DFT results

When a (0 0 1) slab of perovskite lanthanum rhodium oxide (5.4 Å film) is calculated with GGA-PBEsol, the surface energy is 1.35 J/m2.
We ran PET-OMat-S+D3(BJ) (machine-learned potential) on α-anhydrous magnesium chloride (#166) and found that its energy of formation is -2.15 eV/atom. When it is measured, the formation enthalpy is -641.32 kJ/mol (298.15 K).
When a (100) film of GeTe (about 12 Å thick) is calculated with DFT-LDA, the ionization energy is 4.60 eV.
We ran r²SCAN on a (1 0 0) slab of HfZr2Ti3N6 (#12) (14.0 Å film) and found that its calculated band gap is 0.00 eV.
When a (1 0 0) slab of CoNiCu (#44) (6.2 Å film) is calculated with optB88-vdW (remark: doubtful: it includes the strain energy of another functional's geometry), the surface energy is 2.62 J/m2.
When zirconium monogermanide (#194) is calculated with GGA-PBEsol, the density of states within about 0.2 eV of the Fermi level is 0.365 states/eV per atom and the mean Fermi velocity is 3.965 10⁵ m/s.
When a (1 1 0) slab of SnSiO4 (#141) (4.6 Å film) is calculated with DFT-LDA, the electron affinity is 6.75 eV.
We ran PBE+SOC on a (0 0 1) slab of NaCl-type lanthanum monoarsenide (15.5 Å film) and found that its electron affinity is 3.66 eV.
When a sheet of Ga2TeSe (P3m1) (2 layers) is calculated with DFT-LDA (remark: doubtful), the ionization energy is 5.46 eV.
When a (1 0 0) slab of theta-aluminum(III) oxide (17.3 Å film) is calculated with PBEsol+D3(BJ), the ionization energy is 6.95 eV.
When a free-standing 2D crystal of HfZrSe6 is calculated with GGA-PBE (remark: doubtful), the ionization energy is 5.32 eV.
We ran GGA-PBEsol on aluminium and found that its volume is 16.3 Å³/atom. In the lab, it shows a volume of 16.60 Å³/atom (diffraction).
We ran PBE+U on a free-standing 2D crystal of GeCrTe3 and found that its ionization energy is 4.83 eV.
We ran PET-OMAD-S+D3(BJ) (machine-learned potential) on wurtzite magnesium telluride and found that its energy of formation is -0.76 eV/atom. In the lab, it shows a formation enthalpy of -208 kJ/mol (powder, tabulated experimental enthalpy).
When a substitutional Hf impurity at the Sb site in barium metaantimonate (#162) (1 in 6) is calculated with GGA-PBEsol, the lattice constant a is 5.393 Å, the lattice constant c is 5.711 Å, the mean distance from the doped site to its 6 nearest neighbours is 2.072 Å and the change in volume per atom is 0.629 %.
When the (100) surface of gamma-TiCu (P4/nmm) (9.4 Å film) is calculated with GGA-PBEsol (remark: doubtful: it includes the strain energy of another functional's geometry), the surface energy is 2.27 J/m2.